V2ZrNbSi4 (Pmm2, No. 25), at a pressure of 8 GPa / MACE-MPA-0 (machine-learned potential) / average volume per atom 14.4 Å³/atom
Ta2O5 (Cmmm, No. 65), ε_biax = +2.25% in the (001) plane / GW (G0W0 from PBE) / computed band gap Eg 3.26 eV [observed: unstrained Ta2O5 (phase not stated): band gap = 3.9 eV]
ZrHfO4 (Pc, No. 7), ε_biax = -0.75% in the (100) plane / vdW-DF / computed band gap Eg 3.79 eV
Cu3Au-type Ir3Nb, at a pressure of 7.5 GPa / optB88-vdW / second-order elastic constant C44 261.9 GPa / Poisson's ratio (Hill) 0.246 / longitudinal wave speed cL in a polycrystal 5.826 km/s / aggregate shear-wave velocity VS 3.381 km/s / elastic-constant Debye temperature TD 454.7 K
LaNbO4 (P-4m2) / DFT (LDA) / computed smallest direct gap 2.013 eV [observed: LaNbO4 (monoclinic fergusonite, C2/c): band gap = 4.35 eV (powder, UV-vis diffuse reflectance)]
ZnCdTe2 (R3m, No. 160), ε_biax = -1% in the (0001) plane / DFT (LDA) / directional harmonic mean hole mass ⟨1/mh*⟩⁻¹ 0.165 m_0 / energy difference ΔE with respect to the unstrained lattice 1.694 meV/atom / mean in-plane stress (negative in compression) -0.911 GPa
ZrHfSi3 (Cc, No. 9) / DFT-PBEsol / computed band gap Eg 0.00 eV
NbTaSb2 (C2, No. 5) / DFT-PBE / formation energy from the elements -0.06 eV per atom